DFT results

According to GGA-PBEsol, Sc₂Ga₂SiO₈ (space group C2/m, no. 12) has a heat of formation of -2.76 eV per atom.
According to GGA-PBE, ordered In₀.₂₅Al₀.₇₅Sb (space group R3m, no. 160) has a heat of formation of -0.14 eV per atom.
According to AM05, HfZrSi2 (space group Pmm2) (remark: doubtful: it includes the strain energy of another functional's geometry) has a heat of formation of -0.66 eV per atom.
At the LDA level, ScPbPCl₂ (space group P6̄m2, no. 187) shows a heat of formation of -0.76 eV per atom.
According to PBE+D3(BJ), AgBiSCl₂ (space group Cmcm, no. 63) has a heat of formation of -0.73 eV per atom.
According to RPBE, BaTi₃O₆ (space group R32, no. 155) (remark: doubtful: it includes the strain energy of another functional's geometry) has a heat of formation of -2.54 eV per atom.
According to r²SCAN, W₂Mo₂GeSi₇ (space group Pm, no. 6) (remark: doubtful: it includes the strain energy of another functional's geometry) has a heat of formation of -0.33 eV per atom.
At the MS2 level, K₂P₄S₇ (space group C2/c, no. 15) (remark: doubtful: it includes the strain energy of another functional's geometry) shows a heat of formation of -0.48 eV per atom.
According to GGA-PBE, ordered HgSe₀.₅Te₀.₅ (space group P3m1, no. 156) has a heat of formation of -0.16 eV per atom.
At the LAK level, InGa3Al2N6 (space group R3) (remark: doubtful: it includes the strain energy of another functional's geometry) shows a heat of formation of -0.88 eV per atom.
According to MACE-MPA-0 (machine-learned potential), CaNb2O6 (space group R3) has a heat of formation of -2.83 eV per atom. In experiments on CaNb2O6 (Pbcn), the formation enthalpy is -2675.2 kJ/mol (298 K).
At the GGA-PBE level, ErS (space group P63/mmc) shows a heat of formation of -2.06 eV per atom.
According to LDA, rutile TiO2 (space group P42/mnm) has a heat of formation of -3.43 eV per atom. In the lab, it shows a formation enthalpy of -943.9 kJ/mol, or -3.261 eV/atom (298 K, CODATA review of thermochemical data).
At the LDA level, Sn₄SSeTe₂ (space group C2/m, no. 12) shows a heat of formation of -0.36 eV per atom.
At the r²SCAN+D3(BJ)-ATM level, In₂GeSiO₇ (space group Cm, no. 8) shows a heat of formation of -2.20 eV per atom.
According to GGA-PBEsol, NbV3O8 (space group Cmmm) has a heat of formation of -2.55 eV per atom.
According to PET-OMat-S (machine-learned potential), InGa₅N₃Sb₃ (space group Cm, no. 8) has a heat of formation of -0.02 eV per atom.
According to GGA-PBE, ordered Ge₀.₇₅Sn₀.₂₅ (space group R3m, no. 160) has a heat of formation of 0.04 eV per atom.
At the LDA level, Ga₅AlAs₆ (space group Pm, no. 6) (remark: doubtful: it includes the strain energy of another functional's geometry) shows a heat of formation of -0.34 eV per atom.
At the GGA-PBE level, Ta₂HfNbCo₆Al₂ (space group P3m1, no. 156) shows a heat of formation of -0.36 eV per atom.
According to MACE-MPA-0 (machine-learned potential), B-type Sc₂O₃ has a heat of formation of -3.63 eV per atom. Experiment gives Sc2O3 (Ia-3) a formation enthalpy of -1870 kJ/mol.
At the r²SCAN level, Cd2Zn2SSe3 (space group Pm) shows a heat of formation of -0.80 eV per atom.
According to r²SCAN, Cu₂TlS₂ (space group I4/mmm, no. 139) (remark: doubtful: it includes the strain energy of another functional's geometry) has a heat of formation of -0.36 eV per atom.
At the r²SCAN level, PtInSn (space group F4̄3m, no. 216) (remark: doubtful: it includes the strain energy of another functional's geometry) shows a heat of formation of -0.57 eV per atom.
According to GGA-PBE, TaWGe2Si2 (space group C2) has a heat of formation of -0.07 eV per atom.
According to PW91, Na5LiF6 (space group P-3m1) has a heat of formation of -2.89 eV per atom.
At the GGA-PBE level, BaSrTa2O6 (space group Amm2) shows a heat of formation of -2.70 eV per atom.
At the r²SCAN+D3(BJ) level, Mo₂N (space group R3̄m, no. 166) (remark: doubtful) shows a heat of formation of -0.36 eV per atom. When Mo2N (phase not stated) is measured, the formation enthalpy is -19.5 kcal/mol (298 K).
According to GGA-PBEsol, TlGaPAs (space group P3m1, no. 156) has a heat of formation of 0.00 eV per atom.
At the LDA level, InGa₂Sb₃ (space group P3m1, no. 156) shows a heat of formation of -0.12 eV per atom.
At the GGA-PBE level, YGa₂AlN₄ (space group P3m1, no. 156) (remark: doubtful: it includes the strain energy of another functional's geometry) shows a heat of formation of -0.83 eV per atom.
According to LDA, NbW₃Te₈ (space group Pmm2, no. 25) (remark: doubtful: it includes the strain energy of another functional's geometry) has a heat of formation of -0.18 eV per atom.